Calculated properties

With CAM-B3LYP, we obtain for AgHg2InTe4 (space group I-42m) a calculated width of the largest electronic gap close to EF of 2.557 eV and a calculated electronic gap between occupied and empty levels of 2.557 eV.
Calculations on the (110) surface of Ta8Zn (space group I4/mmm) (13.6 Å film) with HSE06 yield a calculated band gap of 0.00 eV.
With HISS, we obtain for Ni2ZrSi2 (space group Fmmm) a D(E) averaged from about 0.4 eV below to about 0.4 eV above EF of 0.340 states/eV per atom.
With TM, we obtain for a neutral Pd vacancy (next to 9 Au and 3 Pd) in Au4Pd3 (space group Immm) (35-atom simulation cell, Au-rich chemical potentials) (remark: doubtful: it includes the strain energy of another functional's geometry) a defect formation energy of 1.21 eV.
Calculations on a (100)-oriented surface of Cu2HfSi2 (space group I4/mmm) (5.5 Å thick film) with HSE06 yield a calculated band gap of 0.00 eV.
Calculations on Au5V (space group P2/m) with PBEsol yield a longitudinal sound speed in the polycrystalline material of 3.513 km s⁻¹, an isotropic aggregate VS of 1.432 km s⁻¹ and a Debye temperature derived from elastic moduli of 189.1 K.
Calculations on a neutral S vacancy (next to 2 Pt and 1 S) in PtPdS4 (space group P21/c) (24-atom cell) with HSE06 yield a calculated width of the largest electronic gap close to EF of 0.543 eV and a calculated electronic gap between occupied and empty levels of 0.543 eV.
Calculations on PtRb2H6 (space group Fm-3m) with DSH yield a calculated width of the largest electronic gap close to EF of 6.758 eV and a calculated electronic gap between occupied and empty levels of 6.758 eV.
With r²SCAN, we obtain for the (110) surface of HfPdCuIn (space group F-43m) (11.3 Å film) an E_vac − EF of 4.31 eV.
Calculations on Ni3Co3Mn (space group P63/m) with PBEsol yield a D(E) averaged from about 0.4 eV below to about 0.4 eV above EF of 1.267 states/eV per atom, a degree of spin polarisation around EF of 2.06 % and a largest local magnetic moment (spin contribution) of 2.657 Bohr magnetons.
Calculations on Mn substituting for Ir (next to 12 Ir) in RuIr7 (space group Fm-3m) (1 in 28) with r2SCAN+rVV10 (remark: doubtful) yield a total spin magnetic moment of the cell of 2.792 Bohr magnetons.
With revM06, we obtain for Mg substituting for Na (site 2 of 2) in Na2CaSnBr6 (space group R3) (1 in 6) a calculated electronic gap between occupied and empty levels of 3.181 eV, a total spin magnetic moment of the cell of 1 Bohr magnetons and a largest local magnetic moment (spin contribution) of 0.445 Bohr magnetons.
With optB86b-vdW, we obtain for a (001)-oriented surface of Cr2V3 (space group I4/mmm) (14.5 Å thick film) (remark: doubtful: it includes the strain energy of another functional's geometry) an E_surf of 2.96 J m-2.
With TASK, we obtain for N substituting for C in Y6C2PS3 (space group C2/m) (substituted fraction x = 1/6) a D(E) averaged from about 0.4 eV below to about 0.4 eV above EF of 0.188 states/eV per atom.
With WC, we obtain for a (10-10)-oriented surface of AlPt5 (space group P-62m) (4.1 Å thick film) (remark: doubtful: it includes the strain energy of another functional's geometry) an E_surf of 2.48 J m-2.
Calculations on a (010)-oriented surface of PdIrNb2Si2 (space group Pmc21) (14.6 Å thick film) with PBEsol yield a D(E) averaged from about 0.2 eV below to about 0.2 eV above EF of 0.711 states/eV per atom.
With PBEsol, we obtain for Cd substituting for Al (site 2 of 4) in Al4In3ScN8 (space group P3m1) (8.33% Cd-doped) (remark: doubtful) a total spin magnetic moment of the cell of 0.496 Bohr magnetons and a largest local magnetic moment (spin contribution) of 0.054 Bohr magnetons.
With SG4, we obtain for SnHgLi2S3Te (space group Cm) a mh* (harmonic average over directions) of 0.755 mₑ.
With GW (G₀W₀@r2SCAN), we obtain for dilithium oxide (Li2O) (space group P42/mnm) a calculated band gap of 5.73 eV. In the lab, Li2O (Fm-3m) shows a band gap of 8.0 eV.
Calculations on a neutral W vacancy (next to 6 Se) in WTaSSe3 (space group P3m1) (pure-element reservoirs, 36-atom supercell) with optB88-vdW (remark: doubtful: it includes the strain energy of another functional's geometry) yield a defect formation energy of 4.59 eV.
Calculations on CrLaCl6 (space group Fm-3m) with r2SCAN+rVV10 (remark: doubtful) yield a me* of 0.77 mₑ.
With HSEsol, we obtain for a (100)-oriented surface of AgAuMg2Ba (space group I4mm) (4.5 Å thick film) (remark: doubtful) a D(E) averaged from about 0.2 eV below to about 0.2 eV above EF of 0.427 states/eV per atom.
With vdW-DF2, we obtain for a (100)-oriented surface of PdNb2 (space group Fmmm) (5.4 Å thick film) an E_vac − EF of 3.84 eV.
With PBEsol, we obtain for the (100) surface of SrIr2In2 (space group P4/nmm) (6.7 Å film) a D(E) averaged from about 0.2 eV below to about 0.2 eV above EF of 0.608 states/eV per atom.